Calculated properties

Task: estimate the DD-r2SCANH result for Br3 Cl3 Pt1 Ra1 in Cm.
Answer: calculated band gap 3.16 eV

Task: estimate the DFT (LDA) result for Cd1 Hg1 Se4 Si1 in I-4.
Answer: calculated band gap 0.93 eV

Task: estimate the PBE0@PBE result for AlIn3O6 in Cm.
Answer: calculated band gap 3.34 eV

Task: estimate the MS-B86bl result for the (110) face of In2 Sb1 Te1 in P4/mmm (12.2 Å film).
Answer: calculated band gap 0.00 eV

Q: What does rev-vdW-DF2 give for a (100) film of MgScHf (about 8 Å thick)?
A: The calculated band gap is 0.00 eV.

Q: What does DFT (PBEsol) give for Cd1 Hg1 Te3 Zn1 in P3m1 (remark: doubtful: the gap is so narrow that the bands may be crossed or inverted)?
A: The calculated band gap is 0.12 eV.

Q: What does DFT (PBEsol) give for Zr6SnBi2 in P-62m?
A: The calculated band gap is 0.00 eV.

Task: estimate the hybrid DFT (HSE06) result for a (11-20) film of KIrS2 (about 11 Å thick (on the ordered crystal's own axes)).
Answer: calculated band gap 1.40 eV

Task: estimate the DFT (PBEsol) result for cadmium metaniobate in C2/m.
Answer: calculated band gap 3.30 eV

Task: estimate the DFT (PBEsol) result for Rh3 Y2 Zr1 in P-3m1.
Answer: calculated band gap 0.00 eV

Task: estimate the hybrid DFT (HSE06) result for In3Ga2P2Sb3 in R3m.
Answer: calculated band gap 0.00 eV

Q: What does DFT (r2SCAN) give for the (11-20) face of O6 Ru2 Sr1 in P-31m (5.2 Å film)?
A: The calculated band gap is 0.45 eV.
Experiment gives bulk O6 Ru2 Sr1 (P-31m) a band gap of 0.4 eV (single crystal, 10 K, Ru L3 RIXS).

Task: estimate the HISS result for A15 Nb3Al in Pm-3n.
Answer: calculated band gap 0.00 eV
Measurements on Nb3Al (Pm-3n) find a band gap of 0 eV (a metal, no gap).

Task: estimate the DFT (r2SCAN) result for Bi3 Cs4 Na4 Sb1 Tl4 in R3m.
Answer: calculated band gap 0.55 eV

Task: estimate the DFT (PBEsol) result for the (100) surface of Mo3IrPt2 in P2/m (9.7 Å film).
Answer: calculated band gap 0.00 eV

Q: What does hybrid DFT (HSE06) give for V3CoNi2Si3 in P3m1?
A: The calculated band gap is 0.00 eV.

Q: What does hybrid DFT (HSE06) give for the (110) surface of BeH2 in I-42d (11.1 Å film)?
A: The calculated band gap is 5.31 eV.

Q: What does DFT (r2SCAN) give for B1 Cu2 Ga1 S3 Se1 in Cc?
A: The calculated band gap is 0.15 eV.

Task: estimate the HSEsol result for the (010) face of Ca2 Se4 Sn1 in Pbam (5.8 Å film).
Answer: calculated band gap 1.73 eV

Q: What does SCAN+rVV10 give for the (100) face of Ca1 Ge1 Rh1 Si2 in I4mm (8.3 Å film)?
A: The calculated band gap is 0.00 eV.

Task: estimate the hybrid DFT (HSE06) result for the (110) face of Bi1 Ca1 Pd1 in F-43m (11.8 Å film).
Answer: calculated band gap 0.00 eV

Task: estimate the rVV10 result for a 2D form of Re1 S1 Te1 in P-1 (2 layers).
Answer: calculated band gap 0.87 eV

Q: What does r2SCAN+D3(BJ) give for Mn1 Ru1 Se2 in P-4m2 (remark: doubtful)?
A: The calculated band gap is 0.00 eV.

Task: estimate the HSE06+D3(BJ) result for Mo3 S2 Se3 Te1 in Cm.
Answer: calculated band gap 1.27 eV